{"formula": "PbAl2B2O7", "sg": "R32", "xc": "PBE0@PBE", "calculated VBM–CBM gap [eV]": 6.8}
{"formula": "ordered Mg0.5Zn0.5PC", "sg": "Pmm2", "xc": "PET-OMAD-S (machine-learned potential)", "lowest Γ-point phonon frequency excluding acoustic modes (imaginary reported as negative) [cm⁻¹]": -83.24}
{"formula": "Ta3AlC2", "sg": "P6_3/mmc", "xc": "PET-OMAD-S (machine-learned potential)", "V/N [Å³ per atom]": 13, "experiment": "volume = 13.18 Å³/atom (293 K, diffraction)"}
{"formula": "CdFe2SiO6", "sg": "P-3m1", "xc": "DFT (PBEsol)", "heat of formation [eV atom⁻¹]": -1.3}
{"formula": "ordered Si0.5Sn0.25Ge0.25", "sg": "P31m", "case": "(0001) in-plane biaxial strain of -3%", "xc": "DFT (PBEsol)", "cell length a [angstrom]": 6.819, "lattice constant c [angstrom]": 6.788, "ρ_calc [g/cm³]": 4.511, "average nearest-neighbour interatomic distance [angstrom]": 2.396, "shortest Ge nearest-neighbour distance [angstrom]": 2.337, "maximum distance from Ge to its first-shell neighbors [angstrom]": 2.635}
{"formula": "B3 aluminum antimonide", "case": "uniaxial strain ∥ [111]: +0.5%", "xc": "hybrid DFT (HSE06)", "remark": "doubtful: the k-points may have missed a band edge, or a crossing of bands", "calculated VBM–CBM gap [eV]": 1.7, "experiment": "unstrained AlSb (zincblende, F-43m): band gap = 1.63 eV"}
{"formula": "NaI", "sg": "Fm-3m", "case": "-3% uniaxial strain along [111]", "xc": "GW (G0W0@LDA)", "calculated minimum direct band gap [eV]": 5.519, "experiment": "unstrained NaI (Fm-3m): band gap = 5.9 eV"}
{"formula": "yttrium orthoaluminate (YAlO3)", "sg": "Imma", "xc": "MACE-MPA-0 (machine-learned potential)", "ΘD (elastic) [K]": 603.5}
{"formula": "Ba2TiVS6", "sg": "P-3m1", "case": "-1.5% biaxial strain in the (11-20) plane", "xc": "CHGNet 0.3.0 (machine-learned potential)", "strain energy per atom [meV/atom]": 1.801, "average in-plane normal stress (+ tensile, − compressive) [GPa]": -0.863}
{"formula": "ordered PbS0.2Te0.8", "sg": "I4/mmm", "case": "pressure: 1.5 GPa", "xc": "HSEsol", "calculated VBM–CBM gap [eV]": 0.5}
{"formula": "FePt3Ni2", "sg": "Pmmm", "xc": "DFT (PBE)", "remark": "doubtful: the average over energy may be far from the value at the Fermi level itself, and can even change the other way", "DOS within ~0.4 eV of EF [states/eV per atom]": 1.221, "DOS spin polarization near EF [%]": -41.52}
{"formula": "Zr2Mo5CrN8", "sg": "P2/m", "xc": "DFT (PBEsol)", "V/N [Å³ per atom]": 10}
{"formula": "CsCl-type ruthenium aluminide", "case": "pressure: 6 GPa", "xc": "DFT (r2SCAN)", "DOS within ~0.2 eV of EF [states/eV per atom]": 0.730, "average Fermi velocity [10⁵ m/s]": 5.989, "temperature of fusion (T_fus) [K]": 2896, "experiment": "RuAl (CsCl type, Pm-3m) at ambient pressure: melting point = 2300 K"}
{"formula": "RuIrGeSi", "sg": "P4mm", "xc": "MACE-MPA-0 (machine-learned potential)", "V/N [Å³ per atom]": 14}
{"formula": "CrFeCo6Si8", "sg": "R3", "xc": "DFT (PBEsol)", "calculated VBM–CBM gap [eV]": 0.0}
{"formula": "iron(II) iodide (FeI2)", "case": "atomically thin sheet, -1.2% equibiaxial in-plane strain", "xc": "HSE03", "calculated VBM–CBM gap [eV]": 0.0}
{"formula": "Pd2Ni2AuIn5", "sg": "Pm", "case": "-2% biaxial strain in the (001) plane", "xc": "DFT (PBEsol)", "cell length a [angstrom]": 5.273, "cell length b [angstrom]": 4.304, "lattice constant c [angstrom]": 7.911, "ρ_calc [g/cm³]": 10.19, "average nearest-neighbour interatomic distance [angstrom]": 2.622, "shortest Ni nearest-neighbour distance [angstrom]": 2.594}
{"formula": "Ge2SiN4", "sg": "P2_1/m", "xc": "DFT (PBE)", "cell length a [angstrom]": 7.944, "cell length b [angstrom]": 3.047, "lattice constant c [angstrom]": 7.975, "ρ_calc [g/cm³]": 4.537, "average nearest-neighbour interatomic distance [angstrom]": 1.789, "conventional unit cell angle β [°]": 119.6}
{"formula": "LiLaW2Se8", "sg": "I-4", "xc": "HSE06@PBE", "calculated VBM–CBM gap [eV]": 1.2}
{"formula": "ScGaO3", "sg": "C2/m", "case": "(010) in-plane biaxial strain of -1.2%", "xc": "DFT (PBE)", "maximum distance from Ga to its first-shell neighbors [angstrom]": 1.885, "strain component in the direction normal to (010) [%]": 0.741}
{"formula": "GaAlO3", "sg": "Cm", "xc": "DFT-LDA", "V/N [Å³ per atom]": 10}
{"formula": "ordered W0.5Mo0.5", "sg": "Cmme", "case": "pressure: 12 GPa", "xc": "vdW-DF-cx", "DOS within ~0.2 eV of EF [states/eV per atom]": 0.549, "average Fermi velocity [10⁵ m/s]": 7.598}
{"formula": "TiCu2Al", "sg": "P4/mmm", "xc": "DFT (PBE)", "ΘD (elastic) [K]": 396.8}
{"formula": "La4Se3S2O2", "sg": "Amm2", "case": "pressure: 1 GPa", "xc": "B3LYP", "calculated VBM–CBM gap [eV]": 2.4}